DFT results

compound & space group & system & functional & remark & result & expt. \\
\hline
Ti-Co-Mn compound TiCo₂Mn & No. 225 & (110)-oriented surface, 6.0 Å film & MACE-MPA-0 (machine-learned potential) & - & surface energy 2.01 J/m² & - \\
Fe-Co compound FeCo₂ & No. 139 & (001)-oriented surface, 21.3 Å film & PET-OMat-S (machine-learned potential) & - & surface energy 2.69 J/m² & - \\
Ce₃ZrO₈ (cerium zirconium oxide) & No. 221 & - & PBEsol & - & density 7.068 g/cm³; mean distance to the nearest neighbour 2.261 Å; lattice constant a 5.316 Å; mean distance from Ce to its 8 nearest neighbours 2.324 Å; mean distance from Zr to its 8 nearest neighbours 2.240 Å & - \\
AlInO3 & R3c & - & LDA & - & formation energy -2.67 eV per atom & - \\
PtSeTe (11-20) & No. 156 & 3.9 Å film & LDA & - & calculated band gap 0.57 eV & - \\
BiSbTe₃ & No. 160 & - & PBEsol & doubtful: it includes the strain energy of another functional's geometry & formation energy -0.16 eV per atom & - \\
In (10-11) & No. 166 & 8.6 Å film & PBE & - & work function 3.90 eV & In (tetragonal, In type, I4/mmm): work function 4.08 eV \\
3R-WS2 & R3m & - & PBE+D3(BJ) & - & hole mass (harmonic mean over directions) 0.622 m_e & WS2 (single layer, P63/mmc): hole mass 0.4 m_e (monolayer, film, 110 K, ARPES) \\